Computed values

PET-OMat-S (machine-learned potential) predicts that Cr1 N3 Ta1 Ti1 in P-3m1 has a formation enthalpy of -1.06 eV/atom.
DFT (PBE) gives ordered Sc0.5In0.25Ga0.25N in P3m1 (P3m1 ordering, 20% unlike pairs) an E − E(P3m1 order, 40% unlike pairs) of -5.169 meV per atom.
DFT (PBE) gives Ag2 Hg1 in P6/mmm a lattice parameter along the a axis of 4.843 Å, a c of 2.902 Å, a density of 11.73 g cm⁻³, a mean distance to the closest neighbouring atom of 2.831 Å and a minimum distance from Hg to any other atom of 2.902 Å.
DFT (PBEsol) gives ordered Ta0.75Nb0.25C in I4/mmm a density of electronic states g(E) within roughly 0.2 eV on either side of the Fermi level of 0.317 states/eV per atom.
Experimentally, CuCl (F-43m) has a band gap of 3.4 eV. DFT (PBEsol) predicts that zinc-blende CuCl has a calculated minimum vertical band gap of 0.412 eV.
SevenNet-l3i5+D3(BJ) (machine-learned potential) gives Ba2 Ge1 in Pnma (uniaxially strained by -1% along [100]) a strain energy per atom of 0.209 meV per atom and a uniaxial stress σ (positive in tension) of -0.170 GPa.
DFT (PBE) predicts that In4Sn in C2/m has a density of electronic states g(E) within roughly 0.2 eV on either side of the Fermi level of 0.456 states/eV per atom.
DFT (PBEsol) predicts that PdNi5Al6 in C2/m (-1.5% biaxial strain in the (010) plane) has an average volume per atom of 12.1 Å³ per atom.
r2SCAN meta-GGA gives Ca2 Cr1 O6 Re1 in Fm-3m a calculated Eg sampled on the k-grid (possibly larger than the full-zone gap, set to 0 when less than 0.1 eV) of 0.00 eV.
r2SCAN meta-GGA predicts that ordered Mg0.2Zn0.8O in I-4m2 (uniaxially strained by -2.25% along [001]) has a lattice parameter along the a axis of 3.260 Å, a c of 22.23 Å, a density of 5.142 g cm⁻³, a mean distance to the closest neighbouring atom of 1.971 Å, a min. O–1NN distance of 1.960 Å and a longest O bond length in the first coordination shell of 1.979 Å.
optB88-vdW predicts that ordered Si0.5Ge0.5 in P63/mmc has a mean magnitude of the group velocity on the Fermi surface of 11.69 10⁵ m/s and an energy relative to the Pmm2 phase of 406.1 meV per atom.
r2SCAN meta-GGA predicts that Co1 Mn1 Ni2 in Pmmm (remark: not the ground state) has a density of electronic states g(E) within roughly 0.2 eV on either side of the Fermi level of 0.512 states/eV per atom, a mean magnitude of the group velocity on the Fermi surface of 4.497 10⁵ m/s, an electron spin polarization in an energy window around EF of -47.75 % and a largest single-site spin moment (m_max) of 3.585 μB.
r2SCAN meta-GGA gives Cr1 Mo1 O6 in Amm2 ((001) in-plane biaxial strain of +1.5%) a hole effective mass mh* harmonically averaged over directions of 1.549 m_0 and a ⟨σ∥⟩ (tension positive) of 2.623 GPa.
PBE+U predicts that Fe2PbSb3O8 in Ama2 has a formation enthalpy of -1.69 eV/atom.
r2SCAN meta-GGA gives Mn1 O3 Ti1 in R3c ((0001) in-plane biaxial strain of +1.5%) a total magnetic moment per atom of 0.00 μ_B/atom.
DFT (PBEsol) predicts that ordered W0.5Mo0.5O3 in Cmm2 (+3% strain along [001], no Poisson relaxation) (remark: doubtful) has a hole effective mass mh* harmonically averaged over directions of 1.549 m_0.
DFT (PBE) gives As1 Ga1 La1 Zn2 in P4/nmm a density of electronic states g(E) within roughly 0.2 eV on either side of the Fermi level of 0.300 states/eV per atom.
DFT-LDA predicts that Co3 Ni1 Si4 in R3 (uniaxially strained by -1.2% along [0001]) has a lattice parameter along the a axis of 6.199 Å, a c of 7.512 Å, a density of 6.931 g cm⁻³, a mean distance to the closest neighbouring atom of 2.293 Å, a min. Ni–1NN distance of 2.305 Å and a longest Ni bond length in the first coordination shell of 2.685 Å.
As measured, MnNi3 (Pm-3m) has a volume of 11.60 Å³/atom (diffraction). DFT-LDA gives L12 MnNi3 an average volume per atom of 10.3 Å³ per atom.
HSE06@PBE predicts that C2 Si1 Zr1 in P3m1 (ε_biax = +1.6% in the (0001) plane, all other strains zero) has a calculated Eg of 1.68 eV.
As measured, unstrained WSnO4 (α, Pnna) has a band gap of 1.7 eV (approximate). DFT (PBE) predicts that orthorhombic WSnO4 ((010) in-plane biaxial strain of +2.4%) has a calculated Eg of 1.57 eV.
When TiSi (orthorhombic, Pnma) is measured, the formation enthalpy is -39.2 kcal/mol, or -0.85 eV/atom. r2SCAN meta-GGA predicts that TiSi in Cmmm (remark: doubtful: it includes the strain energy of another functional's geometry) has a formation enthalpy of -0.52 eV/atom.
DFT-LDA gives In1 O7 Sc1 Zn4 in P63/mmc a conduction-band effective mass of 0.20 m_0.
DFT (PBE) gives ordered CsSn0.5Ge0.5Br3 in P4/m (remark: doubtful: the gap is so narrow that the bands may be inverted) a hole effective mass mh* harmonically averaged over directions of 0.036 m_0.